DFT results

Compound & Symmetry & System & Method & Remark & Result & experiment \\
\hline
CoNiTe2 & P-3m1 & +2% uniaxial strain along [0001], other dimensions held & PBEsol & - & density of electronic states g(E) within roughly 0.2 eV on either side of the Fermi level 0.837 states/eV per atom; avg. Fermi velocity vF 3.209 10⁵ m/s; strain energy per atom 4.231 meV/atom; uniaxial stress σ (positive in tension) 3.451 GPa & - \\
Fe₂PCl & - & two-dimensional crystal, uniaxial ε = -1% along the shortest lattice translation & PBEsol & doubtful: the cells may differ in a second way, such as a distortion that only some of them made, so their differences needn't come from the stated change & vacuum work function 5.4 eV & - \\
Co₂SiO₄ & P2₁/c & - & PBE+U & - & formation energy per atom -2.1 eV atom⁻¹ & Co2SiO4 (Pnma): formation enthalpy -353 kcal/mol (single crystal, 298 K) \\
Sc₂AlGaN₄ (scandium aluminum gallium nitride) & P1̄ & P1̄ chemical order, 60% hetero-pairs & r2SCAN+rVV10 & doubtful: it includes the strain energy of another functional's geometry & relative energy E_rel (reference: Cm ordering) -0.635 meV/atom & - \\
ordered Mg₀.₅Zn₀.₅O & P3m1 & +0.75% [0001] uniaxial strain & rigid-ion Morse (force field) & - & mean atomic volume 12 Å³ per atom & - \\
Ga₂AlNP₂ & Imm2 & pressure: 20 GPa & GW (G0W0 from PBE) & - & computed energy gap 1.4 eV & - \\
alpha-Ti & P6₃/mmc & +1% [11̄00] uniaxial strain & PET-OMAD-S (machine-learned potential) & - & strain energy per atom 0.737 meV/atom; uniaxial stress σ (positive in tension) 0.993 GPa & - \\
Si & Ia3̄ & - & PBE & - & mean atomic volume 18 Å³ per atom & volume 18.26 Å³/atom (diffraction) \\